We ran r²SCAN on the (11-20) surface of W2Al in P-3m1 (11.1 Å film) and found that its vacuum work function is 4.9 eV.
When the (11-20) surface of Mg2NiSi in P63/mmc (6.1 Å film) is calculated with HSE06 (remark: doubtful: it includes the strain energy of another functional's geometry), the surface energy is 1.2 J m⁻².
We ran BLYP on BaCa2LaNi in P4/mmm and found that its density of states N(E) averaged over approximately EF ± 0.4 eV is 1.000 states/eV per atom.
When the (100) surface of Mg2V3O8 in C2/m (4.9 Å film) is calculated with r²SCAN, the largest on-site spin moment is 0.863 Bohr magnetons.
Measurements on undoped Bi2Se2Te (alloy, R-3m) find a band gap of 0.25 eV (ARPES at 10-80 K). When Bi-site Lu in skippenite (Bi2Se2Te) in R-3m (1 in 14) is calculated with SCAN0, the calculated largest gap near EF is 1.995 eV and the calculated energy gap between occupied and unoccupied states is 1.995 eV.
We ran PBEsol on Sc5Ga2N7 in C2/m and found that its incompressibility is 210 GPa.
When the (100) surface of Zr2Co2Al in Immm (6.0 Å film) is calculated with HSE06, the vacuum work function is 4.3 eV.
When the (010) surface of Pb2Sn2SeTe3 in C2/m (11.1 Å film) is calculated with r²SCAN, the EA is 4.2 eV.
When Ag-site Pb in Pt9AgCu2 in P4/mmm (1 in 4) is calculated with SOGGA (remark: doubtful: it includes the strain energy of another functional's geometry), the substitution energy E_sub is 0.0 eV.
We ran r²SCAN+rVV10 on a neutral Y interstitial in CaY3Ag4 in P4/mmm (32-atom cell, from the pure elements) and found that its energy of formation is 3.2 eV.
When Nb substituting for Ti in C15 TiCo2 in Fd-3m (1 in 8) is calculated with LDA (remark: doubtful: it includes the strain energy of another functional's geometry), the substitution energy E_sub is 0.5 eV.
When a (110) film of Hf3Nb2C3N2 (about 9 Å thick (on the ordered crystal's own axes)) is calculated with HSE06, the vacuum work function is 2.9 eV.
When Rh-site Co in RhIn2 in P4/mmm (1 in 8) is calculated with PBEsol, the substitution energy E_sub is 1.0 eV.
When the (110) surface of AuCu2Zn in Pmmm (4.4 Å film) is calculated with HSE06 (remark: doubtful: it includes the strain energy of another functional's geometry), the surface energy is 0.9 J m⁻².
We ran HSE06 on the (11-20) surface of BaVF6 in R-3 (7.4 Å film) and found that its largest on-site spin moment is 0.961 Bohr magnetons.
When Mg3TiRh4 in R-3m is calculated with r²SCAN+D3(BJ), the density of states N(E) averaged over approximately EF ± 0.2 eV is 0.392 states/eV per atom.